According to DFT-PBEsol, PbZnS2 [P3m1] has an electron effective mass of 0.41 m_0.
At the DFT-PBE level, Y₃Co₇B₂ [P6₃/mmc] shows an average volume per atom of 13.1 Å^3/atom.
According to DFT-PBEsol, Y₂Al₃N₅ [R3̄m] has an average volume per atom of 10.7 Å^3/atom.
According to HSE06@PBE, Ga3P2As [P3m1] (+1.8% shear strain between [1-100] and [0001]) has a calculated band-gap energy of 1.96 eV.
At the DFT-PBEsol level, PdNi₃ [Pmmm] shows a net magnetic moment μ of 0.56 μ_B/atom. As measured, Ni0.75Pd0.25 (alloy, Fm-3m) has a saturation moment per atom of 0.59 μB.
According to DFT-PBEsol, ordered Ge₀.₂₅Si₀.₇₅ [P3m1] has a calculated lowest direct bandgap of 0.611 eV.
According to DFT-PBEsol, TiNbN2 [C2/m] (+0.75% uniaxial strain along [010]) has a cell parameter a of 10.02 Å, a cell parameter along the b axis of 3.055 Å, a cell length c of 5.285 Å, a density ρ of 7.047 g/cm^3, a ⟨d_NN⟩ of 2.118 Å and a minimum first-shell coordination distance d_min of N of 2.074 Å.
According to DFT-PBEsol, akimotoite (MgSiO3) [R-3] (+3% biaxial strain in the (0001) plane) (remark: without LO-TO splitting) has an ω_max(Γ) of 739 cm⁻¹. When unstrained MgSiO3 (R-3) is measured, the highest zone-centre phonon is 802 cm⁻¹ (powder, 293 K, Raman spectroscopy).
At the DFT-PBE level, EuSrSe₂ [P4/mmm] shows a net magnetic moment μ of 1.75 μ_B/atom.
According to SevenNet-l3i5 (machine-learned potential), BaHfZn₂ [P4/mmm] (remark: doubtful: it relaxed to a cell whose proportions differ from the given one's by over 8%) has a G_Hill of 23.31 GPa, a Hill-averaged Young's modulus of 59.40 GPa, an elastic constant C11 of 57.80 GPa, an elastic constant C12 of 40.01 GPa, an elastic constant C13 of 29.80 GPa and an elastic constant C33 of 80.65 GPa.
At the DFT-PBE level, a two-dimensional (2D) nanosheet of BiSb₃Se₂Te₄ (-0.5% biaxial strain in its plane) shows an ionization potential (IP) of 5.08 eV.
At the PW91 level, CoPtAl [P3m1] (on the lattice of CoPtNi) shows a DOS near E_F (about ±0.2 eV) of 0.693 states/eV per atom and a mean Fermi velocity ⟨v_F⟩ of 4.014 10⁵ m/s.
At the PW91 level, a sheet of Mo2SeS3 shows an ionization potential (IP) of 5.80 eV.
According to BLYP, MnSe [P6₃/mmc] has an average volume per atom of 20.6 Å^3/atom. When MnSe (P63mc) is measured, the volume is 24.70 Å³/atom (diffraction).
At the vdW-DF-cx level, InB₃Sb₄ [P4̄3m] shows a formation energy per atom of 0.51 eV atom⁻¹.
According to DFT-PBE, Sr₂RuSnO₆ [C2/m] (+3% uniaxial strain along [001], other dimensions held) has a net magnetic moment μ of 0.20 μ_B/atom.
At the PET-OMat-S (machine-learned potential) level, TiNb₄CN₄ [C2/m] (+1% uniaxial strain along [100]) shows an average volume per atom of 10.9 Å^3/atom.
At the DFT-PBE level, InGaN2 [P3m1] (+2% biaxial strain in the (0001) plane, other dimensions held) shows a ⟨d_NN⟩ of 2.040 Å, a minimum first-shell coordination distance d_min of N of 1.961 Å and a maximum first-shell N–neighbour separation r_max of 2.218 Å.
At the PW91 level, Cd7S6Se [R3m] (-1.5% biaxial strain in the (0001) plane, other dimensions held) shows a calculated lowest direct bandgap of 0.789 eV.
According to SevenNet-0+D3(BJ) (machine-learned potential), Rb₅LiS₆ [Amm2] (remark: doubtful: it relaxed to a cell whose proportions differ from the given one's by over 8%) has a formation energy per atom of -0.99 eV atom⁻¹.
According to MACE-MPA-0 (machine-learned potential), ErTaO₄ [I4̄m2] has a bulk modulus K of 167 GPa.
According to BLYP, CoFe [P-6m2] has a DOS near E_F (about ±0.2 eV) of 1.999 states/eV per atom, a mean Fermi velocity ⟨v_F⟩ of 2.333 10⁵ m/s, an unscreened plasma energy averaged over polarisation directions of 5.847 eV, an intraband plasma energy for polarisation parallel to the basal plane of 5.975 eV, an intraband plasma energy for polarisation parallel to the c axis of 5.581 eV and a product of resistivity and electron mean free path, averaged over directions of 4.224 10⁻¹⁶ Ω m².
According to DFT-r2SCAN, BaNbO₃ [Pm3̄m] (at 20 GPa) has an average volume per atom of 12.6 Å^3/atom. Experimentally, BaNbO3 (Pm-3m) at ambient pressure has a volume of 13.18 Å³/atom (diffraction).
At the DFT (LDA) level, GaSbSeTe₂ [R3m] shows a DOS near E_F (about ±0.2 eV) of 0.186 states/eV per atom, an elastic constant C11 of 58.01 GPa, an elastic constant C12 of 52.25 GPa, an elastic constant C13 of 23.15 GPa, an elastic constant C33 of 42.13 GPa and an elastic constant C44 of -4.08 GPa.